Computed values

diffusion Monte Carlo on cohesion (with LDA's fixed nodes) gives SiPN3 [Cc, monoclinic] a diffusion Monte Carlo cohesive energy of 5.33 eV/atom. r2SCAN predicts that Al2Ba2O5 [C2/m, monoclinic] has a magnetization M of 0.00 μB/atom. r2SCAN+rVV10 predicts that ReRbN3Cl5 [Immm, orthorhombic] has a mean atomic volume of 26.0 Å^3/atom. r2SCAN predicts that KTcO5As [C2/c, monoclinic] has a maximum on-site magnetic moment of 1.37 Bohr magnetons, a magnetisation μ_0M of 0.00 T and a magnetic energy difference ΔE = E_other − E_FM (lowest-energy other order) of -364 meV per magnetic atom. r2SCAN predicts that B11 TiAu [P4/nmm] has a magnetization M of 0.00 μB/atom. r2SCAN+D4 predicts that P5I3O9 [R3m, rhombohedral] has a magnetization M of 0.00 μB/atom. AFQMC on cohesion (with the RPA's size correction) gives Ca(HF2)2 (calcium hydrogen difluoride) [Fddd, orthorhombic] a cohesive energy from auxiliary-field quantum Monte Carlo of 4.21 eV/atom and a proportion of the cohesion energy arising from correlation effects of 27 %. r2SCAN gives LiAgV2O6 [C2] (no spin) a mean atomic volume of 13.3 Å^3/atom. r2SCAN+rVV10 predicts that PdNiAc2O6 [R-3, rhombohedral] has a mean atomic volume of 12.6 Å^3/atom. When BiMgLi (F-43m) is measured, the band gap is 0.4 eV (antifluorite type). HSE06 gives half-Heusler BiMgLi [F-43m, cubic] a theoretical E_g^dir of 1.12 eV. r2SCAN+U predicts that CoCsO2 [P4/nmm, tetragonal] has a density of 5.32 g cm⁻³ and an energy above the lowest-energy combination of other phases of 67 meV per atom. r2SCAN+rVV10 gives BiBe2Cu4Mn3 [P4/nmm, tetragonal] a ΔE_f of 0.02 eV/atom. r2SCAN+rVV10 predicts that Ta2SnLiS4 [P-3m1, trigonal] has a density of 7.16 g cm⁻³, an energy above the lowest-energy combination of other phases of 60 meV per atom, a cohesive energy (E_coh) of 5.43 eV/atom and a density of states at the Fermi energy of 0.20 per eV per atom. PBE gives PdYSb [P63mc, hexagonal] a density of 7.41 g cm⁻³, an energy above the lowest-energy combination of other phases of 24 meV per atom, a cohesive energy (E_coh) of 4.63 eV/atom and a density of states at the Fermi energy of 0.032 per eV per atom. PBEsol+DMFT at 600 K with a fixed double counting, paramagnetic predicts that CoIr2Ge [I4/mmm, tetragonal] (double counting: fixed, kelvin: 600) has a theoretical paramagnetic-phase band gap from dynamical mean-field theory of 0.0 eV, a ratio of the DMFT effective mass to the band mass of 2.3, a linear specific-heat coefficient γ (DMFT, per f.u.) of 25.9 mJ/(mol K²), a largest long-time local moment (z component, paramagnetic DMFT) of 1.1 Bohr magnetons and a largest DMFT instantaneous local moment m_inst along the spin quantisation axis of 1.68 Bohr magnetons. HSE06 predicts that Co4Tl3F13 [I4/mmm, tetragonal] has a theoretical E_g of 2.09 eV. r2SCAN+U+rVV10 predicts that VNbBr2Cl2 [P-1, triclinic] has a ΔE_f of -1.21 eV/atom. PBE predicts that IrUS3 [Pnma, orthorhombic] has a magnetization M of 0.43 μB/atom. r2SCANh gives double perovskite NbLuBa2O6 a ΔE_f of -3.42 eV/atom. r2SCAN+rVV10 gives Tl2F3 [P21/c] a mean atomic volume of 19.6 Å^3/atom. r2SCAN predicts that Al2CuFe [I4/mmm, tetragonal] has a mean atomic volume of 12.8 Å^3/atom. When Ta3NaN5 (Cmcm) is measured, the volume is 11.69 Å³/atom (diffraction). PBE predicts that Ta3NaN5 [Cmcm, orthorhombic] has a mean atomic volume of 12.0 Å^3/atom. r2SCAN+rVV10 predicts that NdP3O9·3H2O [P-6, hexagonal] has a ΔE_f of -2.06 eV/atom. r2SCAN+rVV10 gives LaCCl [C2/m, monoclinic] a density of 4.47 g cm⁻³, an energy above the lowest-energy combination of other phases of 33 meV per atom, a cohesive energy (E_coh) of 5.96 eV/atom and a density of states at the Fermi energy of 0.35 per eV per atom. r2SCAN+rVV10 gives VTl2CsO4 [Imm2, orthorhombic] a ΔE_f of -1.92 eV/atom. r2SCAN predicts that PdSe (palladium monoselenide) [P42/m, tetragonal] has a ΔE_f of -0.39 eV/atom. PBE predicts that RuNiNaB2 [F222, orthorhombic] has a density of 5.07 g cm⁻³, an energy above the lowest-energy combination of other phases of 248 meV per atom, a cohesive energy (E_coh) of 5.02 eV/atom and a density of states at the Fermi energy of 0.32 per eV per atom. r2SCAN+U predicts that Li4FeO5 [P-1] has a theoretical E_g^dir of 0.86 eV. r2SCAN predicts that LaPtBe4 [P-6m2] has a bulk elastic modulus of 104 GPa. r2SCAN+rVV10 gives Hf2ScRbO6 [P3m1, trigonal] a mean atomic volume of 12.7 Å^3/atom. HSE06 predicts that GaZnLuO4 [R3m, rhombohedral] has a theoretical E_g^dir of 4.10 eV. r2SCAN+rVV10 gives Ac3SbTe3 [R3c, rhombohedral] a ΔE_f of -1.83 eV/atom.